Computed values

## Fe5Sn2Si (Cmmm, #65), uniaxial [010] strain of +1.5%
DFT-r2SCAN results
remark: not the ground state; doubtful: it relaxed to a cell whose proportions differ from the given one's by over 8%
DOS near E_F (about ±0.4 eV): 0.709 states/eV per atom
spin polarization near the Fermi level: -34.06 %
largest local magnetic moment (spin contribution): 2.896 Bohr magnetons
strain-induced change in total energy: 0.932 meV per atom
longitudinal stress in uniaxial tension (+) or compression (−): 1.239 GPa

## La2CI2 (P-3m1)
HSE06+D3(BJ) results
mean atomic volume: 29.8 Å³ per atom

## hafnium pentatelluride (Cmcm, #63), keeping the CrTe5 lattice
DFT-HSE06 results
calculated band gap: 0.00 eV
experimental value: unstrained HfTe5 (Cmcm): band gap = 0.01 eV (single crystal, 4.2 K, magneto-infrared Landau level spectroscopy)

## CMn2 (C2/m, #12), ↑↑↓↓ spin order
DFT-r2SCAN results
remark: doubtful
energy relative to the ferromagnetically initialized state: 35.83 meV per Mn atom

## C17H22B10 (P-1, #2), under 1.5 GPa pressure
rVV10 results
unit-cell edge length b: 11.47 angstrom
calculated density: 1.368 g/cm3
average nearest-neighbor distance: 1.169 angstrom
shortest bond length from B to its first coordination sphere: 1.177 angstrom
longest B bond length in the first coordination shell: 1.189 angstrom
experimental value: C17H22B10 (P-1): a = 6.971, b = 11.76, c = 12.98 Å (single crystal, 293 K, single-crystal X-ray diffraction, on the paper's own axes)

## hexagonal-diamond Ge (P63/mmc), +4.5% shear strain between [0001] and [1-100]
AM05 results
strain-induced change in total energy: 5.615 meV per atom
shear component of the stress tensor: 1.693 GPa

## Cd2Al3GaTe8 (C2, #5), keeping the Mg2Al3GaTe8 lattice
PBEsol0 results
calculated lowest direct bandgap: 3.002 eV

## Al6Si5 (R-3c, #167), uniaxial [0001] strain of +1%
MN12-SX results
calculated lowest direct bandgap: 1.296 eV
direction-averaged hole mass m_h (harmonic mean): 0.394 mₑ

## Fe4ZnGaN2 (P-6m2)
r2SCAN+rVV10 results
mean atomic volume: 10.6 Å³ per atom

## Sr2AuAl (Amm2, #38)
mBEEF results
mean atomic volume: 32.0 Å³ per atom

## C22H25Br2NO2S2Pb (P-1)
HSE06+D3(BJ) results
remark: doubtful: the cell isn't fully relaxed
calculated lowest direct bandgap: 2.577 eV
direction-averaged hole mass m_h (harmonic mean): 4.244 mₑ

## Sc3Au2Cu (P-3m1, #164)
DFT-HSE06 results
calculated band gap: 0.00 eV

## MnCu3Te4 (P-42m, #111), keeping the MnFe3Te4 lattice
PBEsol+DMFT results
largest persistent d-electron local moment in the paramagnet: 3.247 Bohr magnetons
max. instantaneous d moment: 3.506 Bohr magnetons

## CuMnO2 (P-1, #2), uniaxial [100] strain of +2%
MS0 results
largest local magnetic moment (spin contribution): 3.673 Bohr magnetons
experimental value: unstrained CuMnO2 (triclinic, magnetically ordered, P-1): ordered moment = 3.05 μB (powder, for Mn, earlier neutron diffraction)

## Ca3Ta2O3Te4 (P63, #173)
DFT-HSE06 results
mean atomic volume: 23.2 Å³ per atom

## ordered In0.5Ga0.5Bi (C2/m, #12), (001) biaxial strain, ε = +1.6%
PET-MAD-S 1.6 (machine-learned potential) results
mean atomic volume: 28.7 Å³ per atom

## Sr2CaNBi (P4/mmm)
DFT-r2SCAN results
E_form: -1.12 eV per atom

## CaMgSn2O6 (Pmn21, #31)
DFT-PBEsol results
m_e*: 0.32 mₑ

## Y6ScInN8 (P2/m, #10)
DFT-r2SCAN results
mean atomic volume: 14.0 Å³ per atom

## La4Zn4SiGe3 (C2, #5)
DFT-r2SCAN results
E_form: -0.73 eV per atom

## Li5RuO4 (C2/m, #12)
TPSS results
remark: doubtful: it includes the strain energy of another functional's geometry
E_form: -1.65 eV per atom

## BaPt2Sb2 (I4/mmm, #139)
SG4 results
mean atomic volume: 24.4 Å³ per atom

## CoNi2Ga (P4/mmm, #123)
DFT-PBEsol results
remark: without LO-TO splitting
highest phonon wavenumber at q = 0 (without LO–TO splitting): 285 cm-1

## VCu8 (I4/mmm, #139)
DFT-r2SCAN results
remark: not the ground state
mean atomic volume: 11.9 Å³ per atom

## ScCN2F (Cmcm, #63)
r2SCAN+SOC results
direction-averaged hole mass m_h (harmonic mean): 0.780 mₑ

## CsRb2MnO4 (I-42m, #121), under 0.5 GPa pressure
DFT-HSE06 results
relative volume variation: -1.540 %

## MgZnSe2 (P-6m2), +1% uniaxial strain along [0001]
PET-MAD-S 1.6+D3(BJ) (machine-learned potential) results
remark: without LO-TO splitting
highest phonon wavenumber at q = 0 (without LO–TO splitting): 326 cm-1

## Bi2ScS4Cl (C2/m, #12)
DFT-r2SCAN results
m_e*: 0.29 mₑ

## ZnHg2S3 (Cc, #9)
SevenNet-0 (machine-learned potential) results
E_form: -0.34 eV per atom

## Ca2PdAu3In2 (P3m1)
DFT-HSE06 results
E_form: -0.67 eV per atom

## URhAl (P-62m)
PBEsol+SOC results
DOS near E_F (about ±0.2 eV): 1.677 states/eV per atom
largest local magnetic moment (spin contribution): 1.361 Bohr magnetons
magnitude of the largest atomic orbital magnetic moment: 1.496 Bohr magnetons
experimental value: ordered moment = 0.94 μB (ZrNiAl type, for U, polarized neutron diffraction)

## Cd4ZnSTe4 (R3m, #160)
DFT-r2SCAN results
mean atomic volume: 31.8 Å³ per atom